First-principles data

ordered In0.5Ga0.5N (I-42d), ε_biax = +1% in the (001) plane by HSE06 => calculated minimum vertical band gap 1.408 eV [observed: In0.5Ga0.5N (alloy, wurtzite, P63mc): band gap = 1.75 eV (film, 295 K, optical absorption)]
InAg2Au3 (P-6m2) by WC => calculated bandgap energy 0.0 eV
TiHfN2S (I4mm) by PBEsol (remark: doubtful) => total (electronic + ionic) dielectric constant 34
TiSnS2Se2 (C2) by r²SCAN (remark: doubtful: it includes the strain energy of another functional's geometry) => formation enthalpy -0.8 eV atom⁻¹
Cd2Hg2SeTe3 (R3m) by Stillinger-Weber (force field) => lowest q = 0 optical phonon frequency ν_opt (minus sign if imaginary) 30.75 cm⁻¹
Ag2Ca (Imma), ε_biax = -3% in the (010) plane by r²SCAN => lattice constant a 4.538 Å, lattice constant b 7.490 Å, c 7.870 Å, ρ_calc 6.352 g cm⁻³, mean distance to the closest neighbouring atom 2.831 Å, minimum distance from Ag to its nearest neighbors 2.668 Å [observed: Ag2Ca (Imma): a = 4.68, b = 7.26, c = 8.14 Å (diffraction, on the paper's own axes)]
Ga5In2P6Sb (R3m) by PBEsol => lowest q = 0 optical phonon frequency ν_opt (minus sign if imaginary) 31.51 cm⁻¹
InCuSr2O3Se (P4/nmm) by HSE06 => calculated bandgap energy 1.6 eV [observed: band gap = 1.88 eV (powder, diffuse reflectance)]